{"formula": "monoclinic ordered Nb0.5Ta0.5TiO4", "sg": "C2/m", "xc": "DFT (PBEsol)", "cell volume per atom [Å³/atom]": 11.1}
{"formula": "chalcopyrite CuInS2", "sg": "I-42d", "xc": "SevenNet-l3i5+D3(BJ) (machine-learned potential)", "cell volume per atom [Å³/atom]": 20.9, "experimental value": "volume 21.20 Å³/atom (diffraction)"}
{"formula": "Ba2ZnMoO6", "sg": "Fm-3m", "xc": "SevenNet-0 (machine-learned potential)", "cell volume per atom [Å³/atom]": 13.9}
{"formula": "GeBiSbTe4", "sg": "R3m", "xc": "rev-vdW-DF2", "cell volume per atom [Å³/atom]": 31.8}
{"formula": "rhombohedral ordered Sn0.5Ge0.5Al0.5In0.5O3", "sg": "R3", "xc": "DFT (PBEsol)", "cell volume per atom [Å³/atom]": 11.6}
{"formula": "rhombohedral potassium lutetium sulfide", "sg": "R-3m", "xc": "PET-OMAD-S (machine-learned potential)", "cell volume per atom [Å³/atom]": 24.1, "experimental value": "volume 24.61 Å³/atom (301 K, diffraction)"}
{"formula": "silicon-I", "xc": "RPBE", "cell volume per atom [Å³/atom]": 20.6, "experimental value": "volume 20.02 Å³/atom (300 K, diffraction)"}
{"formula": "orthorhombic ordered In0.5Ga0.25Al0.25As0.5P0.5", "sg": "Pmm2", "xc": "DFT (PBE)", "cell volume per atom [Å³/atom]": 24.9}
{"formula": "ScBS3", "sg": "I-4m2", "xc": "DFT (PBEsol)", "cell volume per atom [Å³/atom]": 16.9}
{"formula": "MgTiB4", "sg": "Immm", "xc": "DFT (PBE)", "cell volume per atom [Å³/atom]": 9.0}
{"formula": "monoclinic AgCrSTe", "sg": "Cm", "xc": "DFT (LDA)", "cell volume per atom [Å³/atom]": 19.9}
{"formula": "tetragonal La2Y2ScAl3O12", "sg": "P-4", "xc": "DFT (PBEsol)", "cell volume per atom [Å³/atom]": 11.0}